formula; space group; system; theory; remark; highest optical phonon frequency at Γ [cm-1]; expt.
orthorhombic ZrCoZn; Cmcm, orthorhombic; -0.8% axial strain in the [001] direction; r²SCAN; without LO-TO splitting; 256; -
Ga4Al3P3Sb4; R3m; -; PET-OMAD-S (machine-learned potential); without LO-TO splitting; 416; -
monoclinic MgV2O6; C2/m, monoclinic; (010)-plane biaxial strain: -2.4%; PET-OMat-S (machine-learned potential); without LO-TO splitting; 967; unstrained MgV2O6 (C2/m): highest zone-centre phonon 925 cm⁻¹ (powder, Raman)
tetragonal Cu2HgTiS4; I-42m, tetragonal; -; HSE06; without LO-TO splitting; 410; -